DFT results

At the rSCAN level, NbWIr6 (P-6m2) (-2% uniaxial strain along [0001]) shows a mean density of states in a window of roughly ±0.2 eV centred on EF of 0.408 states/eV per atom.
According to GGA-PBE, Zn4SSe2Te (C2) has an a-axis length of 8.174 Å, a lattice parameter b of 11.53 Å, a c of 5.781 Å, a density ρ of 4.992 g cm⁻³ and a nearest-neighbor distance averaged over all atoms of 2.449 Å.
At the GGA-PBE level, Ba2ZrTiO6 (Amm2) shows an a-axis length of 8.144 Å, a lattice parameter b of 5.917 Å, a c of 5.965 Å, a density ρ of 5.889 g cm⁻³, a nearest-neighbor distance averaged over all atoms of 2.134 Å and a largest Ba–ligand distance in the first coordination shell of 3.138 Å.
At the GGA-PBE level, Cs2NaLaF6 (Fm-3m) (remark: doubtful) shows a lowest zone-center optical phonon frequency (negative if imaginary) of 13.52 1/cm.
According to PET-MAD-S 1.6 (machine-learned potential), Sn3S2Te (P-3m1) has a lowest zone-center optical phonon frequency (negative if imaginary) of -66.39 1/cm.
According to GGA-PBEsol, FeCo2PtAl8 (P4/mmm) (at 4 GPa) has an a-axis length of 5.633 Å, a c of 5.638 Å, a density ρ of 5.426 g cm⁻³, a nearest-neighbor distance averaged over all atoms of 2.424 Å and an avg. NN distance at the Pt site (8 neighbors) of 2.518 Å.
At the GGA-PBEsol level, zinc blende cupric oxide shows a C44 of 35.31 GPa and a Poisson's ratio from the Hill-averaged bulk and shear moduli of 0.443. In the lab, CuO (C2/c) shows a Poisson's ratio of 0.31 (polycrystal, measured elastic data extrapolated to full density).
According to PBE+D3(BJ), CuGaS2 (copper gallium sulfide) (P4/mmm) (-2.4% uniaxial strain along [001], other dimensions held) has a nearest-neighbor distance averaged over all atoms of 2.410 Å, a minimum first-shell distance around Cu of 2.410 Å and a largest Cu–ligand distance in the first coordination shell of 2.507 Å.
According to r²SCAN, Co4GeSi (Pmc21) (spins ferromagnetic) has a mean density of states in a window of roughly ±0.4 eV centred on EF of 0.713 states/eV per atom, a spin polarization near the Fermi level of -39.03 % and a largest on-site spin moment of 1.109 μB.
According to r²SCAN, Rb2Cu3VF10 (C2/m) has a magnetic moment of 0.25 Bohr magnetons per atom.
At the GGA-PBEsol level, orthorhombic MgGeN2 (Pna21) (-1.5% biaxial strain in the (001) plane) shows an a-axis length of 5.416 Å, a lattice parameter b of 6.521 Å, a c of 5.223 Å, a density ρ of 4.499 g cm⁻³, a nearest-neighbor distance averaged over all atoms of 1.900 Å and a minimum first-shell distance around N of 1.846 Å. When MgGeN2 (wurtzite-derived orthorhombic, Pna21) is measured, a = 5.494, b = 6.611, c = 5.166 Å (powder, on the paper's own axes). When unstrained MgGeN2 (Pna21) is measured, the density is 4.41 g/cm³ (X-ray density, X-ray powder diffraction).
At the MEAM (force field) level, fcc copper shows a Hill shear modulus of 51.51 GPa, a Hill-averaged Young's modulus of 137.9 GPa, a C11 of 176.4 GPa, a C12 of 125.2 GPa, a C44 of 82.06 GPa and a Poisson's ratio from the Hill-averaged bulk and shear moduli of 0.339. Measurements on it find a shear modulus of 46 GPa (fcc), a Young's modulus of 125 GPa (annealed), a C11 of 168.4 GPa (single crystal, 300 K, adiabatic), a C12 of 122 GPa (cubic, 298 K), a C44 of 75.6 GPa (single crystal, 293 K, adiabatic) and a Poisson's ratio of 0.34 (isotropic).